Calculated properties

* RbK2InCl4 in P2/m, +1.5% biaxial strain in the (001) plane: DFT (PBEsol) cell volume per atom 32 A^3/atom
* BeAg2TiSe4 in I-4: hybrid DFT (HSE06) cell volume per atom 23 A^3/atom
* palmierite-type Ba3Nb2O8 in R-3m: r²SCAN+rVV10 cell volume per atom 17 A^3/atom [experiment: volume 17.29 Å³/atom (diffraction)]
* LiAlPb2O6 in R3: r²SCAN-L cell volume per atom 12 A^3/atom
* VPtGe in P21/m: BEEF-vdW cell volume per atom 15 A^3/atom
* ReRhCoSi in F-43m: hybrid DFT (HSE06) cell volume per atom 13 A^3/atom
* FeMn3Al2 in P4/mmm: hybrid DFT (HSE06) cell volume per atom 15 A^3/atom
* Cs2KLa3Te6 in C2/m: DFT (r2SCAN) cell volume per atom 43 A^3/atom